{"compound": "orthorhombic NiPtMo2", "space_group": "#47", "method": "BEEF-vdW", "remark": "without LO-TO splitting", "highest-frequency Γ mode without LO–TO splitting [cm^-1]": 244}
{"compound": "Lu3ScB8", "space_group": "P6/mmm", "system": "+2% biaxial strain in the (11-20) plane", "method": "rev-vdW-DF2", "density of electronic states g(E) within roughly 0.4 eV on either side of the Fermi level [states/eV per atom]": 0.299, "E_strain [meV/atom]": 12.01, "average in-plane stress (tensile positive) [GPa]": 8.569}
{"compound": "CaZn2P", "space_group": "Cm", "method": "HISS", "lowest zone-center optical phonon frequency (negative if imaginary) [cm^-1]": 107.8}
{"compound": "Be2CuInS4", "space_group": "I-42m", "method": "PET-MAD-S 1.6 (machine-learned potential)", "atomic volume [Å³/atom]": 17.5}
{"compound": "monoclinic Cd3ZnSSe2Te", "space_group": "#8", "system": "+3% axial strain in the [010] direction", "method": "PET-OMat-S (machine-learned potential)", "E_strain [meV/atom]": 3.656, "σ (uniaxial, tension positive) [GPa]": 1.351}
{"compound": "orthorhombic Pt2ScLa", "space_group": "#38", "method": "BEEF-vdW", "computed E_g [eV]": 0.00}
{"compound": "cubic Cu4AgZr", "space_group": "#216", "method": "LDA", "atomic volume [Å³/atom]": 13.3}
{"compound": "orthorhombic Al4PAs3", "space_group": "#25", "system": "-3% axial strain in the [001] direction", "method": "evGW@r2SCAN", "computed E_g [eV]": 2.02}
{"compound": "Sr4OSe3", "space_group": "P4/mmm", "method": "DSH", "computed E_g [eV]": 3.46}
{"compound": "orthorhombic AgAuCaSr", "space_group": "#38", "method": "r2SCAN+SOC", "formation energy from the elements [eV/atom]": -0.57}
{"compound": "orthorhombic Ca3GeO", "space_group": "#74", "system": "same cell size and shape as Ca3SiO", "method": "HSE06", "mean nearest-neighbor separation [Å]": 2.509, "average distance from the Ge site to its 12 nearest neighbors [Å]": 3.329}
{"compound": "tetragonal ZnCuAgGeTe4", "space_group": "#82", "method": "LDA", "density of electronic states g(E) within roughly 0.2 eV on either side of the Fermi level [states/eV per atom]": 0.122}
{"compound": "orthorhombic InCd2Ba2", "space_group": "#71", "method": "PET-MAD-S 1.6 (machine-learned potential)", "VRH shear modulus G [GPa]": 13.41, "E_VRH [GPa]": 34.45, "Voigt-Reuss-Hill Poisson ratio ν_VRH": 0.285, "isotropic aggregate V_P [km s⁻¹]": 2.760, "aggregate shear-wave velocity V_S [km s⁻¹]": 1.514, "elastic-constant Debye temperature T_D [K]": 153.8}
{"compound": "WSe2", "space_group": "P42/mnm", "method": "HSE06", "formation energy from the elements [eV/atom]": -0.04, "lab value": "WSe2 (P63/mmc): formation enthalpy = -190 kJ/mol (at 298 K)"}
{"compound": "orthorhombic Ir4EuSrGe4", "space_group": "#65", "method": "HSE06", "formation energy from the elements [eV/atom]": -0.78}
{"compound": "Mg2ZrN2", "space_group": "P-3m1", "system": "-3% uniaxial strain along [0001]", "method": "r2SCAN", "atomic volume [Å³/atom]": 13.3}
{"compound": "trigonal VBaPO6", "space_group": "#149", "method": "B3PW91", "computed E_g [eV]": 3.22}
{"compound": "orthorhombic Hg3BeS2Se2", "space_group": "#42", "system": "(001) biaxial strain, ε = +2%", "method": "r2SCAN", "E_strain [meV/atom]": 3.398, "average in-plane stress (tensile positive) [GPa]": 1.112}
{"compound": "3R-AlCuO2", "system": "(10-10) biaxial strain, ε = +2%", "method": "r2SCAN", "cell parameter a [Å]": 2.838, "lattice constant c [Å]": 17.28, "volumetric mass density [g/cm^3]": 4.991, "mean nearest-neighbor separation [Å]": 1.898, "shortest O–neighbor distance in the first coordination shell [Å]": 1.898, "longest O–X distance (X = first-shell neighbor) [Å]": 1.931, "lab value": "unstrained AlCuO2 (R-3m): a = 2.856, c = 16.94 Å (295 K, powder X-ray diffraction); unstrained AlCuO2 (rhombohedral, R-3m): density = 5.104 g/cm³ (X-ray)"}
{"compound": "In2SSe2", "space_group": "Imm2", "method": "HSE06", "computed E_g [eV]": 1.79}
{"compound": "CaF2", "space_group": "Fm-3m", "system": "-2% uniaxial strain along [110]", "method": "r2SCAN+D4", "atomic volume [Å³/atom]": 13.2, "lab value": "unstrained CaF2 (Fm-3m): volume = 13.59 Å³/atom (diffraction)"}
{"compound": "tetragonal Al4InSb5", "space_group": "#82", "method": "GW (G0W0 from PBEsol)", "computed E_g [eV]": 1.55}
{"compound": "cubic GaCo4Y", "space_group": "#216", "method": "LDA (VWN)", "density of electronic states g(E) within roughly 0.2 eV on either side of the Fermi level [states/eV per atom]": 1.509, "degree of spin polarisation around E_F [%]": -61.04, "maximum spin magnetic moment on a single atom [μ_B]": 1.138, "lab value": "GaCo4Y (alloy, P6/mmm): ordered moment = 0.7 μB (for Co, 2 K, powder neutron diffraction)"}
{"compound": "tetragonal TlKH2Br4", "space_group": "#97", "method": "r2SCAN", "remark": "doubtful", "conduction-band effective mass [mₑ]": 0.47}